Calculated properties

## Pd5Ag7 intermetallic (C2/m, #12)
SevenNet-0 (machine-learned potential) results
volume: 16.9 Å³ per atom

## HfTiTa2Cr2 intermetallic (C2/m, #12)
DFT-r2SCAN results
volume: 16.1 Å³ per atom

## CaAu2GaAl intermetallic (I-4m2, #119)
DFT-PBEsol results
volume: 19.9 Å³ per atom

## Ag2ZnF5 (Cmcm)
SevenNet-0 (machine-learned potential) results
volume: 16.6 Å³ per atom

## TaNb3Ni4Pt4 intermetallic (Pmm2, #25)
SevenNet-l3i5 (machine-learned potential) results
volume: 14.9 Å³ per atom

## Hg3ZnSe2Te2 (R3m, #160)
DFT-PBEsol results
volume: 30.0 Å³ per atom

## magnesium mercury telluride Mg2Hg3Te5 (F222, #22)
PET-MAD-S 1.6 (machine-learned potential) results
volume: 34.8 Å³ per atom

## Ta2Mn3Si (P63/mmc)
PET-OMat-S (machine-learned potential) results
volume: 13.2 Å³ per atom

## titanium cobalt iridium germanide Ti2CoIrGe2 (Pmc2_1, #26)
DFT-HSE06 results
volume: 14.3 Å³ per atom

## Si2Ge (P43212)
DFT-r2SCAN results
volume: 19.1 Å³ per atom

## Mg2ZnS2Se (Cmc2_1, #36)
DFT-HSE06 results
volume: 22.9 Å³ per atom

## calcium yttrium zirconium nitride CaY3Zr2N6 (C2/m, #12)
DFT-PBEsol results
volume: 13.3 Å³ per atom

## Nb4Fe2NiPtSn4 (I-4)
MACE-MPA-0 (machine-learned potential) results
volume: 18.3 Å³ per atom

## La2GaAl2Ge (P-6m2)
PET-OMAD-S (machine-learned potential) results
volume: 23.2 Å³ per atom

## indium gallium aluminum arsenide InGa3Al4As8 (C2, #5)
DFT-r2SCAN results
volume: 23.5 Å³ per atom

## ScPt5 intermetallic (P6/mmm, #191)
MACE-MPA-0 (machine-learned potential) results
volume: 17.9 Å³ per atom

## zirconium iridium antimonide ZrIrSb (P-42m, #111)
HSE12s+SOC results
volume: 21.3 Å³ per atom

## copper indium sulfide CuInS2 (Pnma, #62)
PET-OMat-S (machine-learned potential) results
volume: 20.1 Å³ per atom
lab value: CuInS2 (I-42d): volume 21.22 Å³/atom (diffraction)

## potassium manganese fluoride KMnF4 (P2_1/c, #14)
MACE-MPA-0 (machine-learned potential) results
volume: 15.6 Å³ per atom
lab value: volume 14.15 Å³/atom (293 K, diffraction)

## SbSeS (Cm, #8)
r²SCAN+D3(BJ) results
volume: 25.7 Å³ per atom

## Sc4Te3SeCl4 (Fmm2)
HSE06+D3 results
volume: 28.2 Å³ per atom

## Zn3HgSe2Te2 (Amm2, #38)
MACE-MPA-0 (machine-learned potential) results
volume: 28.5 Å³ per atom

## LaYCd6 intermetallic (P4/mmm, #123)
DFT-PBEsol results
volume: 23.0 Å³ per atom

## SrTaNO2 (I4cm, #108)
MACE-MPA-0+D3(BJ) (machine-learned potential) results
volume: 13.3 Å³ per atom

## magnesium rhodium aluminum silicide Mg2Rh4AlSi (P4/mmm, #123)
DFT-HSE06 results
volume: 13.3 Å³ per atom

## tungsten germanide WGe2 (Fmmm, #69)
DFT-PBEsol results
volume: 14.9 Å³ per atom

## Nb3S4 (P-3m1)
r²SCAN+D3(BJ)-ATM+SOC results
volume: 17.1 Å³ per atom

## GaSiO3 (P-31m, #162)
SCAN+rVV10 results
volume: 11.4 Å³ per atom

## manganese iron boride Mn2FeB2 (P4/mbm, #127)
DFT-PBEsol results
volume: 8.4 Å³ per atom

## lithium calcium cobalt hydride LiCaCoH6 (F-43m, #216)
MACE-MPA-0+D3(BJ) (machine-learned potential) results
volume: 8.2 Å³ per atom

## Ta3W2Al6 intermetallic (Cmmm, #65)
DFT-PBEsol results
volume: 15.7 Å³ per atom

## niobium selenide Nb5Se4 (I4/m, #87)
PET-MAD-S 1.6 (machine-learned potential) results
volume: 18.9 Å³ per atom